cubic IrGe in F-43m, no. 216 by LDA -> volume 19.9 Å³/atom; vs observed: IrGe (Pnma): volume = 15.37 Å³/atom (diffraction)
monoclinic NbCdI4 in C2/m, no. 12 by LDA -> volume 31.3 Å³/atom
ZrSPo in Pnma, +3% uniaxial strain along [100] by r2SCAN+D3(BJ) -> volume 28.9 Å³/atom
monoclinic FeSeO in P21/c, no. 14, biaxially strained by -2.4% in the (100) plane by r²SCAN -> volume 11.5 Å³/atom